1. Rh4NiPtAl6 intermetallic (I4/mmm, no. 139): HSEsol near-Fermi-level density of states (DOS, window half-width ≈ 0.4 eV) 0.298 states/eV per atom, enthalpy of mixing ΔH_mix from the P4/mmm end members Rh2NiAl3 and Rh2PtAl3 -2.815 meV/atom
2. InGeGaSe3 (Fmm2, no. 42): HSE06 near-Fermi-level density of states (DOS, window half-width ≈ 0.4 eV) 0.269 states/eV per atom
3. CsCl-type InPd, (111) plane strained biaxially by +1%: r2SCAN a-axis lattice constant 3.278 Å, D_calc 10.43 g/cm3, mean nearest-neighbour (NN) spacing 2.801 Å, minimum first-shell coordination distance d_min of Pd 2.801 Å, maximum first-shell Pd–neighbour separation r_max 2.851 Å, ε_zz (z normal to the (111) plane) -0.985 %; vs lab value: unstrained InPd (CsCl type, Pm-3m): a = 3.22 Å
4. molybdenum cobalt silicide MoCo3Si4 (R3, no. 146): PBEsol near-Fermi-level density of states (DOS, window half-width ≈ 0.2 eV) 0.749 states/eV per atom, polycrystalline shear modulus in the Voigt-Reuss-Hill approximation 95.84 GPa, aggregate Young's modulus Y (VRH) 249.9 GPa, elastic modulus C11 341.4 GPa, elastic modulus C12 127.8 GPa, elastic modulus C13 154.3 GPa
5. titanium niobium carbide TiNbC2 (P-6m2, no. 187): r²SCAN+SOC theoretical band gap 0.00 eV
6. Cd2GeSiSb4 (I-4, no. 82): HSE03+SOC theoretical band gap 0.15 eV
7. barium palladium indium silicide BaPdInSi2 (I4mm, no. 107): r2SCAN c-axis resistivity–mean free path product 19.81 10⁻¹⁶ Ω m²
8. Ca2ZnNi2 intermetallic (Immm, no. 71), (100) plane strained biaxially by +1.6%: LDA near-Fermi-level density of states (DOS, window half-width ≈ 0.2 eV) 0.518 states/eV per atom
9. Cu3AsS4 (I-42m, no. 121), +2% uniaxial strain parallel to [100]: r2SCAN near-Fermi-level density of states (DOS, window half-width ≈ 0.2 eV) 0.081 states/eV per atom, strain energy 1.400 meV/atom, longitudinal stress in uniaxial tension (+) or compression (−) 1.222 GPa
10. Ca4SbCl5 (Immm, no. 71): optB86b-vdW (remark: doubtful: it includes the strain energy of another functional's geometry) formation energy per atom -2.20 eV/atom
11. RhCu2In (I-4m2): HSE06 formation energy per atom -0.24 eV/atom
12. yttrium tantalate (YTaO4) (I4_1/amd, no. 141): r2SCAN average volume per atom 14.7 Å3/atom; vs lab value: YTaO4 (P2/c): volume = 12.21 Å³/atom (diffraction)
13. Al5P4Sb (R3m), -0.5% biaxial strain in the (0001) plane: r2SCAN strain energy 0.655 meV/atom, mean in-plane normal stress in the tension-positive convention -0.902 GPa
14. AlB3P2As2 (P3m1), -1% biaxial strain in the (0001) plane: revTPSS theoretical band gap 0.00 eV
15. IrAuCu2 intermetallic (R3m, no. 160): r2SCAN average volume per atom 13.9 Å3/atom
16. ZrW2S2Se4 (C2): rVV10 (remark: without LO-TO splitting) highest Γ-point phonon frequency 362 cm⁻¹